First-principles data

When S at the I position (S_I) in rhombohedral ordered CuI0.25Cl0.75 (space group R3m, No. 160) ((111) biaxial strain ε∥ = -1% (ordered-cell indexing), 1 of 4 sublattice sites) is calculated with GGA-PBEsol, the lattice constant a is 7.671 angstrom, the lattice parameter c is 9.367 angstrom, the mean dopant–neighbour distance over the 4 closest atoms is 2.152 angstrom and the relative change in mean atomic volume is -1.663 %.
In the lab, BaAl2B2O7 (R32) shows a = 5.001, c = 24.387 Å (single crystal). We ran GGA-PBEsol on BaAl2B2O7 (space group R32) and found that its lattice constant a is 5.011 angstrom, its lattice parameter c is 24.54 angstrom, its density is 3.033 g/cc, its avg. NN distance rNN is 1.563 angstrom and its average distance from Al to its 4 nearest neighbors is 1.752 angstrom.
In the lab, NbSiAs (P4/nmm) shows a = 3.491, c = 7.899 Å. When NbSiAs (space group P4/nmm) is calculated with GGA-PBEsol, the lattice constant a is 3.475 angstrom, the lattice parameter c is 7.875 angstrom, the density is 6.843 g/cc, the avg. NN distance rNN is 2.595 angstrom and the shortest interatomic distance d_min is 2.457 angstrom.
Experimentally, GaN (F-43m) has a = 4.52 Å (cubic, 300 K). When zinc-blende GaN (space group F-43m) is calculated with DFT-LDA, the lattice constant a is 4.459 angstrom.
When a (110) film of ScSe (about 12 Å thick) is calculated with GGA-PBE, the lattice constant a is 3.867 angstrom, the unit-cell edge length b is 5.469 angstrom, the avg. NN distance rNN is 2.670 angstrom and the separation of the outermost nuclei along the surface normal is 9.981 angstrom.
In experiments on Zr (hexagonal, P63/mmc), the density is 6.49 g/cm³. When Zr (space group Cmcm) is calculated with GGA-PBE, the lattice constant a is 3.235 angstrom, the unit-cell edge length b is 5.596 angstrom, the lattice parameter c is 5.170 angstrom, the density is 6.474 g/cc, the avg. NN distance rNN is 3.188 angstrom and the average distance from Zr to its 12 nearest neighbors is 3.211 angstrom.
We ran GGA-PBE on Fe at the Al position (Fe_Al) in hexagonal Ti4CdAlC2 (space group P-6m2, No. 187) (substituted fraction x = 1/4) and found that its lattice constant a is 3.073 angstrom, its lattice parameter c is 14.14 angstrom, its mean dopant–neighbour distance over the 12 closest atoms is 2.966 angstrom and its relative change in mean atomic volume is -0.808 %.
When Br at the Te position (Br_Te) in tetragonal indium monotelluride (InTe) (space group I4/mcm, No. 140) (1-in-16 doping, with +1% equibiaxial strain parallel to (001)) is calculated with GGA-PBEsol, the lattice constant a is 8.416 angstrom, the lattice parameter c is 7.024 angstrom, the mean dopant–neighbour distance over the 2 closest atoms is 2.795 angstrom and the relative change in mean atomic volume is 0.372 %.
When a (110)-oriented film of CoNiAl2 (slab thickness of about 10 Å) is calculated with GGA-PBE, the lattice constant a is 4.092 angstrom, the unit-cell edge length b is 5.688 angstrom, the avg. NN distance rNN is 2.441 angstrom and the separation of the outermost nuclei along the surface normal is 8.344 angstrom.
We ran GGA-PBEsol on trigonal ordered Ge0.875Si0.125 (space group P3m1, No. 156) and found that its lattice constant a is 3.990 angstrom and its lattice parameter c is 13.08 angstrom.
We ran PBE+D3(BJ) on Ga substituting for W (site 1 of 4) in W4SSe7 (space group P3m1) (1 in 12) and found that its lattice constant a is 3.289 angstrom, its lattice parameter c is 25.34 angstrom, its mean dopant–neighbour distance over the 6 closest atoms is 2.611 angstrom and its relative change in mean atomic volume is 1.202 %.
We ran DFT-LDA on C at the N position (C_N) (next to 2 Al and 4 Sc) in orthorhombic YSc2AlN4 (space group Pmmm, No. 47) (substituted fraction x = 1/16) and found that its lattice constant a is 3.126 angstrom, its unit-cell edge length b is 4.565 angstrom, its lattice parameter c is 6.257 angstrom, its mean dopant–neighbour distance over the 6 closest atoms is 2.199 angstrom and its relative change in mean atomic volume is 0.685 %.
We ran rev-vdW-DF2 on tetragonal CuSn5O6 (space group P4mm, No. 99) and found that its lattice constant a is 3.842 angstrom and its lattice parameter c is 13.93 angstrom.
When P at the O position (P_O) (site 2 of 2) in tetragonal ordered Hf0.5Ti0.5SiO4 (space group I-4m2, No. 119) (substituted fraction x = 1/24) is calculated with GGA-PBE, the lattice constant a is 6.561 angstrom, the lattice parameter c is 6.143 angstrom, the average distance from the impurity site to its closest neighbour is 2.111 angstrom and the relative change in mean atomic volume is 4.500 %.
We ran GGA-PBEsol on Mn at the Zn position (Mn_Zn) (site 3 of 3) in trigonal ordered Mg0.5Zn0.5O (space group P3m1, No. 156) (doped with 16.7% manganese) and found that its lattice constant a is 3.273 angstrom, its lattice parameter c is 15.45 angstrom, its mean dopant–neighbour distance over the 4 closest atoms is 2.019 angstrom and its relative change in mean atomic volume is 0.930 %.
When Sn3Si5C4Ge4 (space group P3m1) is calculated with r²SCAN, the lattice constant a is 3.656 angstrom and the lattice parameter c is 24.52 angstrom.